DFT results

Q: What does HSE06@PBE give for the (100) facet of α-PbO2-type germanium(IV) oxide in No. 60 (thickness t = 6.6 Å)?
A: The conduction band minimum below the vacuum level is 6.3 eV.

Task: estimate the r2SCAN+D3(BJ)-ATM result for a sheet of Hf2ZrSe6 in P-31m (4 layers).
Answer: conduction band minimum below the vacuum level 5.1 eV

Q: What does vdW-DF-cx give for the (010) surface of Mg2Be4P3N in Cm (7.0 Å film)?
A: The conduction band minimum below the vacuum level is 3.3 eV.

Q: What does DFT-PBE give for the (0001) facet of α-quartz silicon(IV) oxide (thickness t = 18.4 Å)?
A: The conduction band minimum below the vacuum level is 4.7 eV.
Measurements on SiO2 (phase not stated) find an electron affinity of 0.9 eV.

Task: estimate the DFT-PBEsol result for the (11-20) surface of GeSi2 in P3m1 (3.9 Å film, hydrogen-capped).
Answer: conduction band minimum below the vacuum level 2.9 eV

Task: estimate the PBEsol+D3(BJ) result for a two-dimensional crystal of Bi1 Sb3 Te6.
Answer: conduction band minimum below the vacuum level 4.3 eV

Q: What does hybrid DFT (HSE06) give for the (001) facet of cubic stannic sulfide in No. 227 (thickness t = 10.3 Å)?
A: The conduction band minimum below the vacuum level is 4.8 eV.
As measured, SnS2 (2H polytype, hexagonal layered, P-3m1) has an electron affinity of 4.16 eV (single crystal, (001) face, 300 K, IPES and XPS secondary electron cut-off).

Task: estimate the DFT (r2SCAN) result for the (010) surface of BaSrZn2O2S2 in Amm2 (9.6 Å film).
Answer: conduction band minimum below the vacuum level 2.4 eV